Simulation summary

| Compound | Space group | Case | Functional | Cell volume per atom [Å^3/atom] | experiment |
|---|---|---|---|---|---|
| CsLi2Sb | R-3m | - | DFT-LDA | 29.8 | - |
| SnHf₂ | Cmmm | +2% (100) biaxial strain | r²SCAN+rVV10 | 21.6 | - |
| SnAuLa | P6₃mc | +1% (0001) biaxial strain | HSE06 hybrid DFT | 26.3 | - |
| wurtzite AlN | - | ε_[0001] = -1%, uniaxial | r2SCAN meta-GGA | 10.3 | unstrained AlN (P63mc): volume 10.43 Å³/atom (diffraction) |
| ZnAgCuSiSe₄ | I4̄ | - | DFT (PBEsol) | 22.1 | - |
| SnNi₂Co₂Y | Cmmm | - | HSEsol | 15.5 | - |
| VTiCN | P4mm | - | DFT (PBEsol) | 9.1 | - |
| Ag₃Cd₂ | Immm | ε_[001] = -3%, uniaxial | r2SCAN meta-GGA | 18.3 | - |
| half-Heusler PtMgSb | - | - | DFT-LDA | 20.0 | - |
| A15 SnTa₃ | - | -1.2% (001) biaxial strain | HSE06 hybrid DFT | 18.2 | unstrained SnTa3 (Pm-3n): volume 18.36 Å³/atom (diffraction) |
| MgRh₂Ca₂ | Immm | - | DFT (PBEsol) | 20.8 | - |
| Lu₂O₂Se | P3̄m1 | - | r2SCAN meta-GGA | 16.2 | - |
| Al₇PAs₆ | R3m | - | PET-OMat-S (machine-learned potential) | 23.1 | - |
| AgLaPbSeTe₂ | Cmcm | - | MACE-MPA-0 (machine-learned potential) | 30.9 | - |
| MgAg2SnTe4 | I-4 | +1.2% uniaxial strain along [100] | HSE06 hybrid DFT | 33.9 | - |
| Al₃BN₂P₂ | P4̄m2 | under 4 GPa | DFT (PBEsol) | 12.5 | - |
| BaY2O4 | Fd-3m | +2.25% biaxial strain in the (110) plane | r2SCAN meta-GGA | 18.0 | - |
| ordered ZrS₀.₅SeTe₀.₅ | P3m1 | - | HSE06+D3(BJ) | 24.2 | - |
| Pt₃Rh | P4/mmm | - | r²SCAN+SOC | 14.9 | - |
| Sc₂C | R3̄m | - | DFT (PBEsol) | 17.3 | - |
| cristobalite-type AlPO₄ | I4̄ | -1% (001) biaxial strain | r2SCAN meta-GGA | 15.2 | unstrained AlPO4 (P3221): volume 12.88 Å³/atom (298 K, diffraction) |
| TaWRu4 | Cmmm | - | DFT (PBEsol) | 14.9 | - |
| ordered In₀.₂₅Al₀.₇₅P₀.₅As₀.₅ | Pmm2 | - | r2SCAN meta-GGA | 22.9 | - |
| AlGd₃C | Pm3̄m | -3.6% (001) biaxial strain | HSE06 hybrid DFT | 23.0 | - |
| MgCl₂ | P4₂/mnm | - | r2SCAN meta-GGA | 21.7 | MgCl2 (P-3m1): volume 22.68 Å³/atom (diffraction) |
| δ-AuSn | P63/mmc | -1% uniaxial strain along [0001] | HSE12 | 22.8 | unstrained AuSn (P63/mmc): volume 22.35 Å³/atom (diffraction) |
| rock-salt YSb | Fm3̄m | - | AM05 | 28.7 | volume 29.28 Å³/atom (diffraction) |
| PtCuMnSc | F4̄3m | - | rMS-RPBEl | 15.9 | - |
| SnPb₄Te₅ | R3̄m | -3% (0001) biaxial strain | DFT (PBEsol) | 32.0 | - |
| HfSnSSe3 | Cm | - | r²SCAN+D3(BJ) | 25.1 | - |
| PtHfTiSe₆ | P312 | - | optB88-vdW | 24.1 | - |
| OsCaO₄ | I4₁/a | - | DFT (PBEsol) | 12.7 | - |